r2SCAN run on AlBSb2, sheet finished: theoretical lowest direct bandgap = 1.237 eV
PBEsol run on rhombohedral Li6WO6 (R-3) finished: theoretical lowest direct bandgap = 3.360 eV
PBE+D3 run on kesterite-type Cu2ZnGeSe4, -3% equibiaxial strain in (100) finished: theoretical lowest direct bandgap = 0.162 eV; vs measured: unstrained Cu2ZnGeSe4 (I-4): band gap = 1.38 eV (powder, diffuse reflectance)
HSE06@PBE run on hexagonal WMo3S6Se2 (P-6m2) (remark: doubtful: the k-points may have missed a band edge, or a crossing of bands) finished: theoretical lowest direct bandgap = 1.547 eV
HSE06@PBE run on trigonal Sn3ZrS4Se4 (P-3m1) finished: theoretical lowest direct bandgap = 1.754 eV
GLLB-SC run on trigonal ZnS (P3m1), [1-100]–[11-20] shear strain: +4.5% finished: theoretical lowest direct bandgap = 3.324 eV; vs measured: unstrained ZnS (F-43m): band gap = 3.7 eV (295 K, optical transmission)
PBE0@PBE run on In7GaTe4Se4 (Pm) (remark: doubtful: a single step from semilocal orbitals may not be sound here) finished: theoretical lowest direct bandgap = 1.257 eV
PBE0@PBE run on perovskite CsCdF3, +2% [110] uniaxial strain, lateral dimensions fixed finished: theoretical lowest direct bandgap = 7.354 eV
GFN1-xTB (tight binding) run on spinel TiS2 finished: theoretical lowest direct bandgap = 0.275 eV
HSE06@PBE run on tetragonal Sr2MoWO8 (I-4), in the Ba2MoWO8 lattice finished: theoretical lowest direct bandgap = 5.779 eV
HSE06 run on 15R-SiC, -0.5% equibiaxial strain in (0001) finished: theoretical lowest direct bandgap = 4.303 eV; vs measured: unstrained SiC (cubic, F-43m): smallest direct gap = 6.0 eV (300 K)
PBE run on rhombohedral Al2PSb (R3m), at 0.5 GPa finished: theoretical lowest direct bandgap = 0.399 eV